Crystal  Space group  Case  Method  Remark  Result  experiment
LiAgSe  Cmme  -  rSCAN  -  calculated minimum vertical band gap 2.641 eV  -
Ba4PTe2I  I4/mmm  -  PET-OMAD-S (machine-learned potential)  -  bulk elastic modulus 27 GPa  -
AlBN₂  Pm  ε_biax = +1.2% in the (100) plane  rev-vdW-DF2  -  lowest optical-branch frequency at the BZ center (negative for an imaginary mode) 271.8 cm^-1; isotropic average of the lattice thermal conductivity tensor at 300 K 61.51 W/m-K; direction-averaged lattice contribution to the thermal conductivity at 300 K with every element isotopically pure 62.19 W/m-K  -
NiCu  Pmma  -  AM05  -  calculated energy gap 0.0 eV  -
BaSrLa2Se6  Cm  -  TASK  -  calculated minimum vertical band gap 3.151 eV  -
In₂Au₃As₅  R3m  -  r²SCAN  -  density of states within about 0.2 eV of the Fermi energy 0.532 states/eV per atom  -
Ca3BeN2O  P4/mmm  on the lattice of Sr3BeN2O  r²SCAN  without LO-TO splitting  top zone-centre optical mode 1085 cm^-1  -
zinc silicate  I-42m  -  r2SCAN+D3(BJ)-ATM  -  electron band mass 0.37 m_e  -
LaLu₃Co₄Si₄  I4mm  -  GGA-PBEsol  -  density of states within about 0.4 eV of the Fermi energy 0.803 states/eV per atom; G_VRH 45.80 GPa; E_VRH 117.7 GPa; max. Γ phonon freq. (computed cell) 379.8 cm^-1; excess enthalpy over a mechanical mixture of P4/nmm LaCoSi and P4/nmm LuCoSi 29.84 meV atom⁻¹; Poisson's ratio νH in the Hill approximation 0.285  -
CuAgHgSiTe₄  I-4  -  HSE  -  calculated energy gap 0.7 eV  -
cobalt monoboride  P6₃/mmc  -  PET-OMat-S (machine-learned potential)  -  atomic volume 8 Å^3/atom  CoB (Pnma): volume 7.86 Å³/atom (diffraction)
CrAlS₃  Cmc2₁  lattice fixed to that of CrAlSe₃  PBEsol0  -  calculated energy gap 2.5 eV  -